DFT results

crystal	symmetry	functional	result	expt.
hexagonal AgF	P63/mcm, hexagonal	r2SCAN meta-GGA	hole eff. mass (ab plane) 2.8 mₑ; hole effective mass along the c axis 18 mₑ	-
trigonal GdCrSeO6	P-31c, trigonal	r2SCAN+U	hole eff. mass (ab plane) 7.3 mₑ; hole effective mass along the c axis 11 mₑ	-
monoclinic C12H18O2S	C2, monoclinic	r2SCAN+rVV10	hole mass along the b-axis 25 mₑ; hole mass 7° off [10−1] 28 mₑ	-
rhombohedral Li3Tm3ZrSe8	R-3m, rhombohedral	r2SCAN meta-GGA	hole eff. mass (ab plane) 1.4 mₑ; hole effective mass along the c axis 0.46 mₑ	-
monoclinic TcO(SO4)	C2/c, monoclinic	r2SCAN meta-GGA	mh* along [101] 0.59 mₑ; hole mass along the b-axis 13 mₑ; mh at 28° to the (100) plane normal 49 mₑ	-
triclinic Li2PdP4O12	P-1, triclinic	r2SCAN meta-GGA	hole mass mh at 8° off the b-axis 4.5 mₑ; mh at 13° to the (100) plane normal 22 mₑ	-
tetragonal Ba2Zr6PCl17	I4/m, tetragonal	r2SCAN+rVV10	hole eff. mass (ab plane) 8.0 mₑ	-
monoclinic C22H14	P21, monoclinic	r2SCAN+rVV10	hole mass along the b-axis 1.2 mₑ; hole effective mass along [100] 1.7 mₑ; hole effective mass along the c axis 24 mₑ	-
rhombohedral Bi2Te3	R-3c, rhombohedral	r2SCAN+rVV10	hole eff. mass (ab plane) 1.4 mₑ; hole effective mass along the c axis 0.40 mₑ	Bi2Te3 (R-3m): hole mass = 0.21 m_e (300 K); Bi2Te3 (rhombohedral, quintuple-layer structure, R-3m): hole mass = 0.08 m_e (in the basal plane, cyclotron resonance)
tetragonal Cs2BaPa2O7	I4/mmm, tetragonal	r2SCAN meta-GGA	hole eff. mass (ab plane) 2.7 mₑ; hole effective mass along the c axis 0.94 mₑ	-
LaTm3S6	P21/m	r2SCAN meta-GGA	hole mass 4° off [10−1] 0.33 mₑ; hole mass along the b-axis 1.2 mₑ; hole mass 6° off [101] 1.7 mₑ	-
tetragonal YbOBr	P4/nmm, tetragonal	r2SCAN+rVV10	hole eff. mass (ab plane) 1.6 mₑ; hole effective mass along the c axis 9.7 mₑ	-
monoclinic Zn(NO3)2·2H2O	P21/c, monoclinic	r2SCAN+rVV10	hole effective mass at 4° from the c axis 2.0 mₑ; hole mass along the b-axis 5.3 mₑ; mh at 4° to the (100) plane normal 5.5 mₑ	-
trigonal CaPtGeO6	P-31c, trigonal	r2SCAN meta-GGA	hole eff. mass (ab plane) 1.0 mₑ	-
monoclinic Na3Mn2SbS6	C2/m, monoclinic	r2SCAN meta-GGA	mh* along [101] 1.2 mₑ; hole mass along the b-axis 1.2 mₑ; hole mass 3° off [10−1] 6.9 mₑ	-
hexagonal RaGa2O4	P6322, hexagonal	r2SCAN meta-GGA	hole eff. mass (ab plane) 20 mₑ; hole effective mass along the c axis 3.6 mₑ	-
monoclinic Tl2Ac2US6	C2/m, monoclinic	r2SCAN+rVV10	hole mass along the b-axis 19 mₑ; effective hole mass along a direction tilted 10° from the normal to the a–b plane 28 mₑ	-
monoclinic C28H32CdO9	C2, monoclinic	r2SCAN+rVV10	hole mass along the b-axis 32 mₑ	-
monoclinic Na2AgGdBr6	C2, monoclinic	r2SCAN+rVV10	hole mass 3° off [101] 1.3 mₑ; hole mass along the b-axis 4.5 mₑ; hole mass 3° off [10−1] 47 mₑ	-
monoclinic Ca2MgSi2O7	P21/c, monoclinic	r2SCAN meta-GGA	hole effective mass along the c axis 3.1 mₑ; hole mass along the b-axis 8.1 mₑ; hole effective mass perpendicular to the bc plane 37 mₑ	-
monoclinic PbHF3	P21/m, monoclinic	r2SCAN meta-GGA	hole effective mass along [100] 1.2 mₑ; hole mass along the b-axis 2.4 mₑ; hole effective mass perpendicular to the ab plane 4.6 mₑ	-
orthorhombic YAuS2	Pnma, orthorhombic	r2SCAN meta-GGA	hole mass along the b-axis 0.51 mₑ; hole effective mass along the c axis 0.69 mₑ	-
Pd(SO4)2	C2/m	r2SCAN+rVV10	hole effective mass along the c axis 2.8 mₑ	-
tetragonal CsAg7S4	P4/n, tetragonal	r2SCAN meta-GGA	hole eff. mass (ab plane) 9.3 mₑ; hole effective mass along the c axis 0.35 mₑ	-
monoclinic C15H14FNO2	C2, monoclinic	r2SCAN+rVV10	hole mass along the b-axis 2.6 mₑ	-
orthorhombic Na2(IO3)(OH)	Pmn21, orthorhombic	r2SCAN meta-GGA	hole effective mass along the c axis 3.1 mₑ; hole mass along the b-axis 3.5 mₑ; hole effective mass along [100] 13 mₑ	-
monoclinic RaAcAgS3	C2/m, monoclinic	r2SCAN+rVV10	hole mass along the b-axis 0.62 mₑ; hole effective mass along the c axis 0.87 mₑ; hole effective mass perpendicular to the bc plane 10 mₑ	-
triclinic CdCr2(P2O7)2	P-1, triclinic	r2SCAN+U	hole effective mass mh* at 8° from [100] 2.2 mₑ; hole effective mass at 16° from the c axis 9.5 mₑ; hole effective mass mh* at 17° from the b* axis 11 mₑ	-
monoclinic YMoO4	C2/c, monoclinic	r2SCAN+U	mh at 4° to the (100) plane normal 6.8 mₑ; hole mass along the b-axis 19 mₑ; hole effective mass at 4° from the c axis 22 mₑ	-
rhombohedral ordered Rb0.5K0.5F	R-3m, rhombohedral	r2SCAN meta-GGA	hole eff. mass (ab plane) 7.1 mₑ; hole effective mass along the c axis 7.6 mₑ	-
triclinic C22H18CuN10O14S4	P-1, triclinic	r2SCAN+rVV10	hole mass 15° off [11−1] 14 mₑ; hole mass 17° off [111] 26 mₑ; hole mass 12° off [1−10] 45 mₑ	-
Rb2ZnCl4	Pnma	r2SCAN+rVV10	hole mass along the b-axis 0.61 mₑ; hole effective mass along [100] 9.4 mₑ; hole effective mass along the c axis 12 mₑ	-